Simulation summary

formula  space group  measured  theory  mean atomic volume [Å^3/atom]
In2Te5 (diindium pentatelluride)  Cmc21  In2Te5 (C2/c): volume = 35.19 Å³/atom (diffraction)  PET-OMAD-S+D3(BJ) (machine-learned potential)  30.7